| compound | space group | case | theory | remark | result | lab value |
|---|---|---|---|---|---|---|
| CuAu-ordered CuInTe2 | - | - | DFT (LDA) | - | volume 28.4 Å³ per atom | CuInTe2 (I-42d): volume 29.33 Å³/atom (diffraction) |
| HgS | P6_3mc | - | DFT (PBEsol) | - | lowest optical phonon at the zone centre (negative if imaginary) 22.43 cm⁻¹ | - |
| Br6Cs2Sn | Fm-3m | on the lattice of Cs2SnI6 | DFT (LDA) | - | bulk modulus 2 GPa | - |
| ordered In0.5Al0.5P | P3m1 | on the lattice of GaAlP2 | DFT (PBEsol) | - | static dielectric constant 11.0 | - |
| MgO2 | Pa-3 | - | PET-OMat-S (machine-learned potential) | - | volume 9.8 Å³ per atom | - |
| KO6ScZr2 | Amm2 | - | DFT (PBE) | - | electron effective mass 1.64 electron masses | - |
| AgAuBr2 | R-3m | - | DFT (r2SCAN) | - | formation energy -0.21 eV per atom | - |
| NiCu | Pm-3m | - | DFT (PBE) | doubtful | density of states within about 0.2 eV of the Fermi level 1.206 states/eV per atom; spin polarisation near the Fermi level -46.80 % | - |
| MgCd3Cu2O6 | P3m1 | - | DFT (PBEsol) | - | formation energy -1.10 eV per atom | - |
| AlIn2Sb3 | P3m1 | - | PET-OMAD-S+D3(BJ) (machine-learned potential) | - | elastic constant C44 19.72 GPa; Poisson's ratio (Hill average) 0.298; Vickers hardness (empirical estimate) 3.365 GPa; longitudinal speed of sound in a polycrystal 3.767 km/s; transverse speed of sound in a polycrystal 2.021 km/s; elastic Debye temperature 212.6 K | - |
| ZnGeTi2O6 | R3 | - | DFT (PBEsol) | - | hole mass (harmonic mean over directions) 6.685 m_e | - |
| OSn | - | 2D slab, -3% uniaxial strain along a shortest lattice vector | MS2 | - | electron affinity 2.58 eV | - |